1. orthorhombic yttrium orthoferrite: r2SCAN+U computed VBM–CBM gap 2.69 eV [experiment: band gap = 2.6 eV (n-type)]
2. Li3CaGa2 (C2/m): DFT (r2SCAN) computed VBM–CBM gap 0.00 eV
3. half-Heusler LiCdAs (F-43m): hybrid DFT (HSE06) computed VBM–CBM gap 0.69 eV
4. strontium disulfide (I4/mcm): hybrid DFT (HSE06) computed VBM–CBM gap 2.34 eV [experiment: SrS2 (C2/c): band gap = 2.47 eV (nanostructure, diffuse reflectance)]
5. NaIrF5 (C2/c): hybrid DFT (HSE06) computed VBM–CBM gap 2.36 eV
6. scheelite-type zirconium silicate: hybrid DFT (HSE06) computed VBM–CBM gap 5.98 eV [experiment: ZrSiO4 (phase not stated): band gap = 6.5 eV (approximate)]
7. chromium sulfide chloride (Pmmn): hybrid DFT (HSE06) computed VBM–CBM gap 1.88 eV
8. Li4InF7 (F-43m): hybrid DFT (HSE06) computed VBM–CBM gap 8.11 eV